Simulation summary

GaMn2Ta (space group #123), (001) plane strained biaxially by +3.6% by vdW-DF-cx => net magnetic moment μ 0.48 μB per atom
B4N3As (space group #38) by v2-sregTM => DOS near EF (about ±0.2 eV) 0.019 states/eV per atom
LiBaSbICl5 (space group P1) by DFT (r2SCAN) => calculated density 3.403 g/cc, avg. NN distance rNN 2.637 angstrom, a-axis lattice constant 6.646 angstrom, lattice parameter b 6.789 angstrom, c lattice constant 6.976 angstrom, mean bond length between the Sb site and its 6 nearest neighbours 2.723 angstrom
VSi (space group #198) by r2SCAN+rVV10 => mean atomic volume 13.0 Å³ per atom
Mg4N2Se (space group Cmcm) by DFT (r2SCAN) => mean atomic volume 13.9 Å³ per atom
Zn4SSe3 (space group Amm2), -1.5% uniaxial strain along [010], other dimensions held by Stillinger-Weber (force field) => strain energy per atom 1.930 meV per atom, uniaxial tensile stress (negative in compression) -1.917 GPa
Pt2Co2Rh (space group #12) by DFT (r2SCAN) => calculated density 14.98 g/cc, avg. NN distance rNN 2.609 angstrom, a-axis lattice constant 8.405 angstrom, lattice parameter b 3.825 angstrom, c lattice constant 5.949 angstrom, conventional-cell β 134.9 °
Pd3S (space group #63), -3% [100] uniaxial strain by hybrid DFT (HSE06) => DOS near EF (about ±0.2 eV) 0.188 states/eV per atom, strain energy per atom 6.424 meV per atom, uniaxial tensile stress (negative in compression) -4.606 GPa
KCd2Ge2As3 (space group R-3m) by DFT (r2SCAN) => mean atomic volume 26.3 Å³ per atom
Sn4ReNb3W4 (space group #38) by r2SCAN+rVV10 => DOS near EF (about ±0.4 eV) 0.512 states/eV per atom
Pb7La3 (space group #65) by hybrid DFT (HSE06) => calculated E_gap 0.00 eV
wolframite nickel tungsten oxide, (010) plane strained biaxially by -2% by DFT (PBEsol) (remark: doubtful: the gap is so narrow that the bands may be inverted) => mh* (harmonic average over directions) 0.977 mₑ
Au4YLa3Si4 (space group #12) by DFT (PBEsol) => mean atomic volume 22.0 Å³ per atom
Cr8Mo (space group #139) by DFT (PBEsol) => DOS near EF (about ±0.2 eV) 0.686 states/eV per atom
Ag3PtSc4 (space group #123) by DFT (r2SCAN) => compression modulus 100 GPa
C2H6O6 (space group #14), pressure: 6 GPa by rVV10 => mean atomic volume 7.0 Å³ per atom; vs measured: C2H6O6 (P21/c) at ambient pressure: volume 8.74 Å³/atom (100 K, diffraction)
ZnN6 (space group C2), -3% biaxial strain in the (001) plane, other dimensions held by optPBE-vdW => calculated direct band gap 3.619 eV
Ru6In5Sn (space group Cmmm), -1% biaxial strain in the (001) plane by DFT (r2SCAN) => a-axis lattice constant 4.488 angstrom, lattice parameter b 13.47 angstrom, c lattice constant 6.479 angstrom, calculated density 11.02 g/cc, avg. NN distance rNN 2.747 angstrom, d_min(Sn–first shell) 2.735 angstrom
C8H16N2O8S2 (space group #2), pressure: 3 GPa by PET-MAD-S 1.6+D3(BJ) (machine-learned potential) => mean atomic volume 8.0 Å³ per atom; vs measured: C8H16N2O8S2 (P-1) at ambient pressure: volume 9.32 Å³/atom (295 K, diffraction)
ordered GaTe0.5Se0.5 (space group #156), 33% unlike-species pairs, P3m1 ordering by MS1 => electron effective mass 0.15 mₑ
Cs2SnBr4I2 (space group I4/mmm) by HSEsol => calculated direct band gap 1.642 eV; vs measured: Cs2SnBr4I2 (alloy, Fm-3m): optical gap 1.63 eV (film, UV-vis-NIR absorption edge)
coesite (silicon(IV) oxide), +1.6% biaxial strain parallel to (010), zero out-of-plane strain by G0W0+BSE => n at 589 nm including e–h interaction 1.594; vs measured: unstrained SiO2 (coesite, monoclinic, C2/c): refractive index 1.599 (at 589 nm)
GaIn2Zr (space group #139) by hybrid DFT (HSE06) (remark: without LO-TO splitting) => highest optical phonon frequency at Γ 194 cm-1
SnNiRe (space group #215), pressure: 20 GPa by DFT (PBEsol) => net magnetic moment μ 0.00 μB per atom